Computed values

Mg3SSe2 in Immm by PBEsol => formation energy -1.33 eV/atom
VZn3 in Cmcm by r2SCAN+D3(BJ)-ATM => formation energy 0.01 eV/atom
AgAl4 in I4/m by HSE06 (remark: doubtful: it includes the strain energy of another functional's geometry) => formation energy 0.03 eV/atom
In2Ga2AsP2Sb in P2, at 1 gigapascals by r2SCAN => lattice constant a 5.847 Å, lattice constant b 5.903 Å, lattice constant c 5.860 Å, density 5.154 g/cm³, mean distance to the nearest neighbour 2.479 Å, shortest distance from As to its first shell of neighbours 2.487 Å
Te2As2S in R-3m by PBEsol => hole mass (harmonic mean over directions) 0.289 m_e
HgSe in P3221, under uniaxial strain of -2.25% in the [1-100] direction, other dimensions fixed by HSE06 (remark: without LO-TO splitting) => highest zone-center phonon 237 cm-1 [observed: unstrained HgSe (F-43m): highest zone-centre phonon 133 cm⁻¹ (90 K, Raman scattering)]
In2AlGaS4 in P1 by r2SCAN => formation energy -0.82 eV/atom
Li3H3I2ClBr3 in Cm, ε_biax = +1% in the (001) plane by PBEsol => energy relative to the unstrained cell 0.365 meV/atom, mean in-plane stress, positive in tension 0.233 GPa
Ag4Al in Immm by PET-MAD-S 1.6 (machine-learned potential) => formation energy 0.00 eV/atom
zinc blende SiC by MACE-MPA-0 (machine-learned potential) => volume 10.6 Å³/atom [observed: volume 10.35 Å³/atom (diffraction)]
FeCo2Mg4 in I4/mmm by PBEsol => density 4.047 g/cm³, mean distance to the nearest neighbour 2.625 Å, lattice constant a 5.944 Å, lattice constant c 6.293 Å, mean distance from the Mg site to its 6 nearest neighbours 2.625 Å
YHf2Al6 in P6/mmm by HSE06 => elastic constant C33 163.2 GPa, elastic constant C44 92.17 GPa, Poisson's ratio (Hill average) 0.206, longitudinal speed of sound in a polycrystal 5.829 km/s, transverse speed of sound in a polycrystal 3.546 km/s, elastic Debye temperature 441.2 K
LaScAl2 in Fm-3m by LDA => formation energy -0.36 eV/atom
La4Mg3Ga in R-3m, at 2 gigapascals by PET-OMAD-S (machine-learned potential) (remark: without LO-TO splitting) => highest zone-center phonon 213 cm-1
Mg2La2Pd in I4/mmm by r2SCAN => volume 27.4 Å³/atom
ScAlBi2O6 in Cm by r2SCAN => mean distance from Sc to its 6 nearest neighbours 2.105 Å, mean distance from Al to its 6 nearest neighbours 1.952 Å